Simulation summary

optB86b-vdW run on HfTi3N2 (No. 99) (remark: doubtful: it includes the strain energy of another functional's geometry) finished: ΔE_f = -1.4 eV/atom
GLLB-SC run on chalcopyrite copper aluminum diselenide (No. 122), +3% biaxial strain in the (100) plane, other dimensions held finished: effective mass of electrons = 0.15 m0
GGA-PBEsol run on AuIn2 (Pnma), -1% biaxial strain in the (010) plane finished: average DOS within approximately ±0.4 eV of the Fermi level = 0.385 states/eV per atom, mean in-plane normal stress in the tension-positive convention = -0.926 GPa
r2SCAN meta-GGA run on Ag6Cu (No. 12) finished: V/N = 17 Å3/atom
PBEsol+SOC run on antifluorite potassium oxide (No. 225) finished: calculated electronic band gap = 1.8 eV
GGA-PBEsol run on Ba3LaAg4 (No. 166) finished: ΔE_f = -0.2 eV/atom
r2SCAN meta-GGA run on Li3CuF6 (No. 146) (remark: doubtful) finished: effective mass of electrons = 6.21 m0
DD-RSH-CAM run on MgCdHg4Se2Te4 (No. 5) finished: calculated electronic band gap = 2.1 eV
rVV10 run on PbGeBr4 (No. 12) (remark: doubtful) finished: harmonic mean of the directional hole effective masses = 0.837 m0
HSE06 hybrid DFT run on RaPtCl6 (No. 166), +0.75% biaxial strain in the (0001) plane finished: V/N = 28 Å3/atom
DFT-LDA run on 2H delafossite YCuO2, -3% biaxial strain in the (0001) plane (remark: doubtful) finished: harmonic mean of the directional hole effective masses = 1.845 m0
GGA-PBEsol run on MnAg5Al (P4/mmm) finished: magnetic moment per atom = 0.0 μB/atom
GGA-PBEsol run on foordite tin niobate finished: V/N = 13 Å3/atom; vs lab value: volume 12.87 Å³/atom (diffraction)
PBEsol+DMFT run on WMo2TaO8 (No. 10) finished: calculated electronic band gap = 0.0 eV
rVV10 run on SnSeTe (No. 12) finished: θ_D from the mean sound velocity = 151.6 K
r2SCAN meta-GGA run on Ni5Ag3 (Cmmm), on the lattice of Ni5Cu3 finished: average DOS within approximately ±0.2 eV of the Fermi level = 0.812 states/eV per atom, spin polarisation near the Fermi level = -64.18 %, highest spin magnetic moment among all atomic sites = 0.553 μB
r²SCAN+rVV10 run on HfMoVTe6 (P3m1) finished: average DOS within approximately ±0.2 eV of the Fermi level = 0.524 states/eV per atom, spin polarisation near the Fermi level = 42.42 %, highest spin magnetic moment among all atomic sites = 1.698 μB
r2SCAN meta-GGA run on Si2GeC3 (No. 8), +1.6% biaxial strain in the (100) plane, other dimensions held (remark: doubtful) finished: effective mass of electrons = 0.39 m0
HSE06 hybrid DFT run on LuSnO (No. 129) finished: average DOS within approximately ±0.2 eV of the Fermi level = 0.152 states/eV per atom
PET-MAD-S 1.6 (machine-learned potential) run on Au7Cu (No. 65) (remark: doubtful: it relaxed to a cell whose proportions differ from the given one's by over 8%) finished: lowest ω_opt(Γ) (< 0 if imaginary) = 38.40 cm-1
DD-RSH-CAM run on ZnH12TeO9 (No. 146) finished: calculated electronic band gap = 7.5 eV
HSE06 hybrid DFT run on AuSb (No. 11) finished: ΔE_f = 0.0 eV/atom
mBJ run on Mg3BN3 (P4/mmm), -2% biaxial strain in the (001) plane finished: optical transition energy (median) = 9.112 eV
GGA-PBEsol run on Mo2ZnO4 (No. 227), -0.75% uniaxial strain along [110] finished: calculated electronic band gap = 0.0 eV
r²SCAN+D4 run on C5H8NO3PS (P21/c), at 4.5 GPa finished: harmonic mean of the directional hole effective masses = 3.283 m0
rev-vdW-DF2 run on TiMoSe2Te2 (C2/m) finished: ΔE_f = -0.6 eV/atom
HSE06 hybrid DFT run on Ba2BiBr (No. 166), -3% biaxial strain in the (0001) plane finished: calculated minimum direct energy gap = 1.429 eV, E_strain = 10.31 meV per atom, mean in-plane normal stress in the tension-positive convention = -1.301 GPa
r2SCAN meta-GGA run on Sc3ZrRu4 (C2/m) finished: average distance from the Sc site to its 8 nearest neighbors = 2.781 Å
HSE06 hybrid DFT run on Nb2WSi3C6 (No. 156), +6.75% shear strain between [11-20] and [0001] (remark: doubtful: the average over energy may be far from the value at the Fermi level itself, and can even change the other way) finished: average DOS within approximately ±0.4 eV of the Fermi level = 0.253 states/eV per atom
GGA-PBEsol run on Y2HfCu6 (No. 191) (remark: without LO-TO splitting) finished: maximum zone-center phonon frequency (no LO-TO splitting) = 261 cm-1
MACE-MPA-0 (machine-learned potential) run on Mn2Ag3 (I4/mmm) (remark: not the ground state; without LO-TO splitting) finished: maximum zone-center phonon frequency (no LO-TO splitting) = 180 cm-1
MACE-MPA-0 (machine-learned potential) run on TaNbAu8 (P4/m) finished: lowest ω_opt(Γ) (< 0 if imaginary) = 54.31 cm-1